Computed values

Q: What does MACE-MPA-0 (machine-learned potential) give for RuCo4Cu [C2/m, no. 12] (under uniaxial strain of +2.4% in the [100] direction)?
A: The V/N is 11.9 Å^3/atom.

As measured, unstrained GaBO3 (R-3c) has a volume of 8.53 Å³/atom (100 K, diffraction).
Task: estimate the DFT (r2SCAN) result for calcite-type GaBO3 [R-3c] (-1.2% biaxial strain in the (0001) plane).
Answer: V/N 8.5 Å^3/atom

Experimentally, unstrained PbSO3 (P21/m) has a volume of 14.77 Å³/atom (diffraction).
Task: estimate the DFT-PBEsol result for scotlandite (PbSO3) (under biaxial strain of +1.5% in the (010) plane).
Answer: V/N 14.7 Å^3/atom

Task: estimate the DFT-PBEsol result for Fe8CuNi3 [P-3m1, no. 164].
Answer: V/N 11.1 Å^3/atom

Q: What does DFT-PBEsol give for ordered Zr0.5Ti0.5Si2 [F222, no. 22] (under biaxial strain of +0.8% in the (010) plane)?
A: The V/N is 15.3 Å^3/atom.

Task: estimate the PET-OMat-S (machine-learned potential) result for Ga3AlAsP2Sb [Amm2, no. 38].
Answer: V/N 23.6 Å^3/atom

Q: What does DFT-PBE give for TaNb2Ru9 [P4/mmm, no. 123] (under uniaxial strain of -1.6% in the [110] direction)?
A: The V/N is 14.7 Å^3/atom.

Task: estimate the rev-vdW-DF2 result for ZnCdPbO3 [P4mm, no. 99] (pressure: 3 GPa).
Answer: V/N 15.0 Å^3/atom

Task: estimate the PBE+U result for Mn4In3Al2O14 [P321, no. 150].
Answer: V/N 11.8 Å^3/atom

Q: What does DFT (LDA) give for Y2InGaSe6 [P-6m2, no. 187] (pressure: 2 GPa)?
A: The V/N is 25.5 Å^3/atom.

Q: What does PET-MAD-S 1.6 (machine-learned potential) give for Cd2SnGeO6 [R3] (-1% biaxial strain in the (0001) plane)?
A: The V/N is 11.2 Å^3/atom.

Measurements on Sb (R-3m) find a volume of 30.14 Å³/atom (diffraction).
Task: estimate the PBE+D3 result for rhombohedral Sb [R-3m].
Answer: V/N 31.4 Å^3/atom